Computed values

Q: What does PET-OMat-S (machine-learned potential) give for GeLaMn2Si (No. 107)?
A: The formation enthalpy is -0.53 eV per atom.

Q: What does r2SCAN-L give for Al6CoCu2Ir (No. 164) (P-3m1-ordered, unlike-pair fraction 33%) (remark: doubtful: it includes the strain energy of another functional's geometry)?
A: The formation enthalpy is -0.50 eV per atom.

Q: What does SCAN give for Hf2Ni3Si4 (No. 164)?
A: The formation enthalpy is -0.43 eV per atom.

Q: What does HSE06 hybrid DFT give for CsMnO2 (Fd-3m) (remark: doubtful: it includes the strain energy of another functional's geometry)?
A: The formation enthalpy is -1.55 eV per atom.

Task: estimate the DFT (PBEsol) result for Sc6Si2SnZn6 (No. 12).
Answer: formation enthalpy -0.47 eV per atom

Q: What does rVV10 give for Se2V5 (No. 139)?
A: The formation enthalpy is -0.33 eV per atom.

Q: What does r2SCAN meta-GGA give for CGe6HfSi6 (No. 8)?
A: The formation enthalpy is 0.21 eV per atom.

Task: estimate the rVV10 result for Nb2TiSe6 (C2/m).
Answer: formation enthalpy -0.86 eV per atom

Q: What does DFT-LDA give for SbSc (No. 194) (remark: doubtful: it includes the strain energy of another functional's geometry)?
A: The formation enthalpy is -0.98 eV per atom.
As measured, SbSc (Fm-3m) has a formation enthalpy of -224 kJ/mol (298 K, direct synthesis calorimetry).

Q: What does HSE06 hybrid DFT give for ZnCdSi2As4 (I-4)?
A: The formation enthalpy is -0.24 eV per atom.

Task: estimate the r2SCAN meta-GGA result for YLuGe2O7 (C2).
Answer: formation enthalpy -2.86 eV per atom

Task: estimate the OFR2 result for Ba2SnAs2 (Immm) (remark: doubtful: it includes the strain energy of another functional's geometry).
Answer: formation enthalpy -0.94 eV per atom